Formula & Symmetry & Method & Result & experiment \\
\hline
Ti$_5$MoN$_6$ & P$\bar{6}$2m & DFT (PBEsol) & B$_0$ 293 GPa & - \\
SiP & R$\bar{3}$m & DFT (LDA) & calculated minimum direct energy gap 1.885 eV & SiP (Cmc21): band gap = 1.71 eV \\
Co$_3$Si$_2$ & R$\bar{3}$m & PBEsol+DMFT & long-time d-shell moment in the paramagnet (maximum over sites) 0.233 μB; largest unscreened (instantaneous) d-shell local moment 1.387 μB; m*/m$_{band}$ 1.488 & - \\
MgTiF$_6$ & C2/m & PET-MAD-S 1.6 (machine-learned potential) & atomic volume 13.7 Å³/atom & - \\